r2SCAN gives ZrTi₂N₃ (Immm) (under biaxial strain of -0.5% in the (001) plane) a distance from Zr to its farthest first-shell neighbor of 2.236 Å and an ε⊥ (normal to the (001) plane) of 0.330 %.

PBE predicts that Cu₃AsP₂Cl₂ (Fmm2) (at p = 1.5 GPa) has a N(E) within ~0.2 eV of EF of 0.401 states/eV per atom.

PBE gives ordered Ga₀.₅Al₀.₅N (P3m1) (P3m1 configuration, 17% heteroatomic pairs) a calculated bandgap of 2.7 eV.

optB88-vdW gives MgGeNP (P3m1) a hole effective mass (harmonic mean over directions) of 0.336 m_e.

MS2 predicts that Hf₃TiCN₃ (P4mm) (under biaxial strain of +2% in the (110) plane) has a N(E) within ~0.2 eV of EF of 0.310 states/eV per atom.

r2SCAN gives zinc-blende niobium nitride a mean atomic volume of 13 Å3/atom. Experiment gives NbN (Fm-3m) a volume of 10.50 Å³/atom (diffraction).

GFN1-xTB (tight binding) gives Ga5P3As2 (R3m) a frequency of the lowest Γ-point optical mode (negative values denote imaginary frequencies) of 41.44 cm^-1.

LDA gives TiGe (F-43m) (remark: doubtful: the cell is unstable against strain in DFT) a C11 of 57.38 GPa, a C12 of 76.60 GPa and a C44 of -20.11 GPa.

AM05 predicts that ordered Hf₀.₇₅Ti₀.₂₅N (Pm3̄m) (under uniaxial strain of +1.5% in the [111] direction, other dimensions fixed) has a N(E) within ~0.2 eV of EF of 0.390 states/eV per atom.

PBEsol gives Zr₂TaNbN₄ (Pmm2) a N(E) within ~0.2 eV of EF of 0.321 states/eV per atom.

HSE06@PBE gives monoclinic selenium (P2₁/c) (under biaxial strain of -1% in the (001) plane) a calculated direct band gap of 1.930 eV. Experiment gives unstrained Se (β, P21/c) a band gap of 1.74 eV.

rVV10 predicts that cobalt(III) chloride (P3₂12) (lattice fixed to that of CrCl₃) (remark: without LO-TO splitting) has a highest phonon wavenumber at q = 0 (without LO–TO splitting) of 334 cm^-1.

PBEsol gives murashkoite (iron monophosphide) a distance from Fe to its farthest first-shell neighbor of 2.316 Å.

SevenNet-0+D3(BJ) (machine-learned potential) predicts that Cu₂ScGaO₄ (P3̄m1) has a Hill shear modulus of 36.11 GPa, a VRH Young's modulus of 99.65 GPa, a C11 of 179.5 GPa, a C12 of 79.63 GPa, a C13 of 101.0 GPa and a C33 of 417.0 GPa.

PBEsol predicts that B1 lithium fluoride has a mean atomic volume of 8 Å3/atom. In experiments on it, the volume is 8.17 Å³/atom (diffraction).

PBEsol gives ordered Hf₀.₇₅Zr₀.₂₅O₂ (P4̄2m) a mean atomic volume of 11 Å3/atom.